Calculated properties

MoHfN2 [P-6] was studied in MACE-MPA-0 (machine-learned potential), where its volume equals 11.9 A^3/atom. As measured, GdMnO3 (Pnma) has a volume of 11.59 Å³/atom (diffraction). GdMnO3 [R-3c] was studied in MACE-MPA-0 (machine-learned potential) (remark: not the ground state), where its volume equals 11.8 A^3/atom. GeSiO4 [Cmmm] was studied in revPBE+D3(BJ), where its volume equals 8.7 A^3/atom. In experiments on unstrained SiC (F-43m), the volume is 10.35 Å³/atom (diffraction). 3C-SiC [F-43m] (+2% biaxial strain in the (001) plane) was studied in PBE+D3(BJ), where its volume equals 10.6 A^3/atom. TlInAsI [Fmmm] was studied in PBE, where its volume equals 33.4 A^3/atom. Within MACE-MPA-0 (machine-learned potential), ZrAl2SrO6 [Imm2] (+1.6% biaxial strain parallel to (001)) is found to have a volume of 10.9 A^3/atom. Cd2PI [P3m1] (uniaxially strained by +2% along [11-20]) was studied in MACE-MPA-0 (machine-learned potential), where its volume equals 32.8 A^3/atom. Within PBEsol, ZnHgS2 [P6_3mc] is found to have a volume of 22.1 A^3/atom. Ag2Ga2SeTe3 [Pmm2] (at 4.5 GPa) was studied in PBEsol, where its volume equals 21.5 A^3/atom. Within PBEsol, ilmenite-type NiMnO3 (+1.6% biaxial strain parallel to (0001)) is found to have a volume of 9.2 A^3/atom. NbTaNa2O6 [P4/mmm] was studied in PBEsol, where its volume equals 12.2 A^3/atom. Within SevenNet-0 (machine-learned potential), TiMoHfN3 [Imm2] is found to have a volume of 10.5 A^3/atom. Within RPBE, half-Heusler lanthanum platinum bismuthide [F-43m] is found to have a volume of 28.9 A^3/atom. Ti2Ni21C6 [Fm-3m] was studied in PBE, where its volume equals 9.6 A^3/atom. Within PBEsol, Ge3SiO8 [R-3] (uniaxially strained by +1.6% along [1-100]) is found to have a volume of 8.5 A^3/atom. Within SevenNet-0 (machine-learned potential), In3YO6 [R3] is found to have a volume of 13.7 A^3/atom. Mo2WTaSe8 [Pmm2] (+0.75% biaxial strain parallel to (010)) was studied in PBE+D3(BJ), where its volume equals 20.3 A^3/atom. When WC (P-6m2) is measured, the volume is 10.38 Å³/atom (300 K, diffraction). Within optB88-vdW, tungsten carbide [R3m] is found to have a volume of 10.7 A^3/atom. Within PBEsol, ScInSi2O7 [C2] is found to have a volume of 11.8 A^3/atom. Within LDA, Pd3Ir [P-6m2] is found to have a volume of 14.1 A^3/atom. Measurements on Zn2Hf (Fd-3m) find a volume of 16.34 Å³/atom (diffraction). Within MACE-MPA-0 (machine-learned potential), cubic Laves phase Zn2Hf is found to have a volume of 16.4 A^3/atom. Zn2Cd4S5Te [P3m1] (0.5 GPa) was studied in r²SCAN+D3(BJ), where its volume equals 24.3 A^3/atom. Experiment gives GaP (F-43m) a volume of 20.24 Å³/atom (diffraction). 2H-gallium(III) phosphide was studied in CHGNet 0.3.0 (machine-learned potential), where its volume equals 20.8 A^3/atom. Within r2SCAN, Co6NbTa [P-6m2] is found to have a volume of 11.7 A^3/atom. InGa3Sb4 [P3m1] was studied in PET-MAD-S 1.6+D3(BJ) (machine-learned potential), where its volume equals 29.9 A^3/atom. Within PBE+D3(BJ), MgGeN2 [P3m1] (at 12 GPa) is found to have a volume of 11.1 A^3/atom. VNa3Sb2Cl2 [Fmm2] was studied in PET-OMat-S (machine-learned potential), where its volume equals 27.1 A^3/atom. Within PET-OMAD-S (machine-learned potential), TiZrHf2O8 [R3m] (2 GPa) is found to have a volume of 10.2 A^3/atom. Ga2Sc3N5 [C2/m] (-2.25% biaxial strain parallel to (100)) was studied in PET-OMAD-S+D3(BJ) (machine-learned potential), where its volume equals 10.0 A^3/atom. Within LDA, B20 cobalt monosilicide [P2_13] (-4.5% biaxial strain parallel to (001)) is found to have a volume of 9.8 A^3/atom. Sn2SiS4 [P2_1/c] (uniaxially strained by +1.5% along [010]) was studied in rev-vdW-DF2, where its volume equals 24.3 A^3/atom. InSc3YN5 [Cm] (uniaxially strained by +3.6% along [010]) was studied in PET-OMat-S+D3(BJ) (machine-learned potential), where its volume equals 12.4 A^3/atom.